DFT results

formula, space group, method, remark, result, experiment
Ba8Mn8O21, Pm, r²SCAN, -, Weiss temperature -404 K, -
Eu2BN2Br, #166, r²SCAN+U, -, Weiss temperature 18 K, -
Y8RuZn2, #12, r²SCAN, -, Weiss temperature 57 K, -
TaFe2Al5, #139, r²SCAN, -, Weiss temperature 44 K, -
MgRh3O6, #10, r²SCAN, -, Weiss temperature 60 K, -
ScWMn4, #216, r²SCAN, -, Weiss temperature -910 K, -
Mg6CoO8, #225, r²SCAN+U, -, Weiss temperature -3.9 K, -
CoNiZn2, #139, r²SCAN, -, Weiss temperature 70 K; maximum magnon velocity 54 km/s; minimum magnon velocity v_min 37 km/s, -
FeCo3Al4, #123, r²SCAN, "The state that began with all its spins parallel has moments of quite other sizes and reversed spins on Co2, and lies 17 meV per spin above this order in r2SCAN, which is far more than spins in those directions do in the model. So its spins don't follow the model, and none of these values can be relied on", Weiss temperature 5560 K, -
La2FeC4, #72, r²SCAN, "With all its spins parallel, the crystal lies 82 meV per spin above this order in r2SCAN, which is far less than in the model. So its spins don't follow the model, and none of these values can be relied on", Weiss temperature -1150 K, -
CsEuBr3, Pnma, r²SCAN+U, -, Weiss temperature -6.0 K, "Curie-Weiss temperature = -4.57 K (from the magnetic susceptibility, on a powder or polycrystal)"
ScCoSb, P63mc, r²SCAN, -, Weiss temperature 6.5 K; spin-wave bandwidth 112 meV; maximum magnon velocity 18 km/s, -